Simulation summary

Calculations on hexagonal nickel antimonide (initial space group P63/mmc) with GGA-PBE yield a formation energy from the elements of -0.3 eV atom⁻¹. Measurements on it find a formation enthalpy of -66 kJ/mol (298 K, thermochemical tables).
With r2SCAN meta-GGA, we obtain for cubic TiCo [Pm3̄m] a V/N of 13 Å³/atom.
With r2SCAN meta-GGA, we obtain for triclinic MgV₇O₁₂ [P1] a magnetization M of 0.1 Bohr magnetons per atom.
Calculations on wurtzite InSb [P63mc] (+2% biaxial strain in the (0001) plane) with r2SCAN meta-GGA yield an E_strain of 7.938 meV per atom and a mean in-plane stress σ∥ (positive = tensile) of 1.732 GPa.
Calculations on PdNiGe2 [Pmn21] (-1% uniaxial strain along [001]) with r2SCAN meta-GGA yield a calculated band gap of 0.0 eV.
Calculations on rhombohedral ordered Mg₀.₅Cd₀.₅Sn₀.₅Ge₀.₅O₃ [R3] (uniaxially strained by +1% along [11̄00]) with HSE06@PBE yield a calculated band gap of 3.1 eV.
Calculations on Na3As-type lithium phosphide with B3PW91 yield a calculated band gap of 1.9 eV.
With DFT-LDA, we obtain for rhombohedral ZnSiN₂ (zinc silicon nitride) [R3m] (remark: without LO-TO splitting) a highest Γ-point phonon frequency of 1016 cm⁻¹.
Calculations on tetragonal TiNb₃Ru₄ [P4/mmm] ((001) biaxial strain, ε = -2.4%) with GGA-PBE yield an average DOS within approximately ±0.2 eV of the Fermi level of 1.130 states/eV per atom, an E_strain of 6.318 meV per atom and a mean in-plane stress σ∥ (positive = tensile) of 0.023 GPa.
With GGA-PBEsol, we obtain for Ga5P2As2Sb [I-4m2] (remark: without LO-TO splitting) a highest Γ-point phonon frequency of 350 cm⁻¹.
With PET-OMAD-S (machine-learned potential), we obtain for a freestanding sheet of Re₂VS₄Se₂ (in-plane strain: +4%, biaxial) an E_strain of 30.82 meV per atom and an average in-plane stress σ2D (+ tensile, − compressive) of 4.032 N/m.
Calculations on W2IrPt [Pmm2] (-2.25% biaxial strain in the (100) plane) with r2SCAN meta-GGA yield a cell parameter a of 2.805 Å, a cell parameter along the b axis of 4.370 Å, a c-axis length of 4.790 Å, a density of 21.36 g cm⁻³, an average nearest-neighbor distance of 2.705 Å and a shortest Pt nearest-neighbour distance of 2.706 Å.
With GGA-PBE, we obtain for hexagonal RbAlSiO₄ [P6₃] (uniaxially strained by +3% along [112̄0]) a V/N of 16 Å³/atom.
Calculations on hexagonal SrGdSi₄N₇ [P6₃mc] with PBE+U yield a magnetization M of 0.5 Bohr magnetons per atom.
Calculations on trigonal WRu₂Co₃ [P3m1] with MACE-MPA-0 (machine-learned potential) yield a wavenumber of the lowest-lying optical phonon at the Brillouin zone centre (negative if imaginary) of 61.21 cm⁻¹.
Calculations on cubic SrTiO3 [Pm-3m] (+2.25% uniaxial strain along [111]) with MACE-MPA-0 (machine-learned potential) yield an E_strain of 5.112 meV per atom and a uniaxial stress (tension positive) of 5.882 GPa.
Calculations on a freestanding sheet of ordered MoS₀.₅Se₁.₅ (uniaxial strain of +1% parallel to the shortest primitive vector) with Stillinger-Weber (force field) (remark: without LO-TO splitting) yield a highest Γ-point phonon frequency of 469 cm⁻¹.
Calculations on NbP [I41md] (+3% biaxial strain in the (001) plane, other dimensions held) with PET-MAD-S 1.6+D3(BJ) (machine-learned potential) yield an E_strain of 35.73 meV per atom and a mean in-plane stress σ∥ (positive = tensile) of 11.54 GPa.
Calculations on hexagonal BaInBi [P6₃/mmc] with LDA (VWN) yield a calculated band gap of 0.0 eV.
With SevenNet-0 (machine-learned potential), we obtain for L12 Ni₃Ge a V/N of 11 Å³/atom.
With BLYP, we obtain for Si7C3 [R3m] a formation energy from the elements of 0.2 eV atom⁻¹.
With GGA-PBE, we obtain for tetrataenite (NiFe) (uniaxially strained by -1.5% along [001]) a wavenumber of the lowest-lying optical phonon at the Brillouin zone centre (negative if imaginary) of 207.5 cm⁻¹.
With PET-OMat-S (machine-learned potential), we obtain for monoclinic ordered NiGe₀.₃₇₅Si₀.₆₂₅ [Pm] ((001) in-plane biaxial strain of -2.25%, no out-of-plane cell relaxation) an E_strain of 15.39 meV per atom and a mean in-plane stress σ∥ (positive = tensile) of -9.152 GPa.
With MACE-MPA-0 (machine-learned potential), we obtain for monoclinic Ga₂AlBP₄ [Pm] a formation energy from the elements of -0.3 eV atom⁻¹.